DFT results

Task: estimate the GGA-PBEsol result for orthorhombic GaCuO<sub>2</sub> (Pna2<sub>1</sub>).
Answer: volume 11.7 Å³ per atom
In the lab, it shows a volume of 11.90 Å³/atom (293 K, diffraction).

Task: estimate the GFN1-xTB (tight binding) result for hexagonal Sn (P6<sub>3</sub>/mmc).
Answer: volume 34.5 Å³ per atom
Experimentally, Sn (I41/amd) has a volume of 27.05 Å³/atom (diffraction).

Task: estimate the revPBE result for tetragonal GeHf<sub>5</sub>N<sub>8</sub> (I-4).
Answer: volume 13.5 Å³ per atom

Q: What does PBE+D4 give for cuprite Cu<sub>2</sub>O (uniaxial strain ε = +4.5% along [110])?
A: The energy relative to the unstrained cell is 1.262 meV/atom and the uniaxial stress, positive in tension is 0.755 GPa.

Task: estimate the LDA result for tetragonal VGaAg<sub>2</sub>Te<sub>4</sub> (I-4) (uniaxial strain ε = +1% along [001]).
Answer: mean transverse strain -0.425 %

Task: estimate the SevenNet-0 (machine-learned potential) result for monoclinic ordered Zr<sub>0.25</sub>Ti<sub>0.75</sub>O<sub>2</sub> (Pm).
Answer: volume 18.2 Å³ per atom

Task: estimate the LDA result for 4H-GeC ((0001) biaxial strain, ε = -1%).
Answer: energy relative to the unstrained cell 3.892 meV/atom and mean in-plane stress, positive in tension -5.559 GPa

Task: estimate the SevenNet-l3i5 (machine-learned potential) result for tetragonal MnBa<sub>2</sub>HgO<sub>4</sub> (P4/mmm).
Answer: volume 18.6 Å³ per atom

Q: What does HSE06@PBE give for AlB3N4 (Imm2) (at 1.5 GPa)?
A: The computed smallest direct gap is 4.615 eV.

Q: What does GGA-PBE give for monoclinic ordered Sn<sub>0.5</sub>Si<sub>0.5</sub>O<sub>2</sub> (C2) ((100) biaxial strain, ε = +1.5%)?
A: The volume is 19.3 Å³ per atom.

Q: What does PET-MAD-S 1.6 (machine-learned potential) give for TlAlAs2 (P4/mmm) (remark: without LO-TO splitting)?
A: The top optical phonon is 249 cm⁻¹.

Q: What does GGA-PBE give for Ti3SeS2 (P-6m2) (+0.5% uniaxial strain along [0001])?
A: The volume is 15.7 Å³ per atom.

Task: estimate the GGA-PBEsol result for tetragonal NiFeMn (I4mm) (remark: not the ground state).
Answer: density of states within about 0.2 eV of the Fermi level 1.442 states/eV per atom, mean Fermi velocity 2.213 10⁵ m/s, spin polarisation near the Fermi level 45.21 % and largest spin moment on one atom 2.239 μB

Task: estimate the WC result for trigonal Al<sub>2</sub>Ga<sub>3</sub>InN<sub>6</sub> (P3m1) ((0001) biaxial strain, ε = -1.2%).
Answer: computed band gap 0.88 eV

Q: What does PBE+U give for trigonal IrRuEuP<sub>2</sub> (P3<sub>2</sub>21)?
A: The volume is 18.4 Å³ per atom.

Q: What does LAK give for tetragonal Hf<sub>2</sub>CO<sub>2</sub> (I-4m2) (3 GPa)?
A: The computed smallest direct gap is 1.200 eV.

Q: What does GGA-PBEsol give for monoclinic CoSb2 (P21/c) (-1.2% uniaxial strain along [100])?
A: The volume is 19.5 Å³ per atom.

Q: What does GGA-PBEsol give for orthorhombic Co<sub>3</sub>Ag (Pmmm)?
A: The volume is 12.1 Å³ per atom.

Task: estimate the revPBE result for rock-salt TiN (Fm-3m) (uniaxial strain ε = +1.5% along [111]).
Answer: density of states within about 0.2 eV of the Fermi level 0.413 states/eV per atom and mean Fermi velocity 7.133 10⁵ m/s

Q: What does GGA-PBE give for tetragonal ZnHgBa<sub>2</sub>O<sub>4</sub> (P4/mmm) ((001) biaxial strain, ε = +2%)?
A: The volume is 19.9 Å³ per atom.

Task: estimate the rev-vdW-DF2 result for SbVAs2F2 (P-6m2).
Answer: volume 17.2 Å³ per atom

Task: estimate the r²SCAN result for tetragonal PbCa<sub>2</sub>BaO (P4/mmm) (remark: doubtful: it includes the strain energy of another functional's geometry).
Answer: energy of formation -1.60 eV per atom

Q: What does GGA-PBEsol give for ZrTiO4 (Pc) (remark: doubtful)?
A: The mean electron mass is 1.72 electron masses.

Task: estimate the GGA-PBEsol result for Cu2CoNi (I-4m2).
Answer: Drude plasma energy (along c) 5.769 eV, resistivity times mean free path, ρλ (mean over directions) 7.331 10⁻¹⁶ Ω m², resistivity times mean free path, ρλ (in the basal plane) 7.147 10⁻¹⁶ Ω m² and resistivity times mean free path, ρλ (along c) 7.729 10⁻¹⁶ Ω m²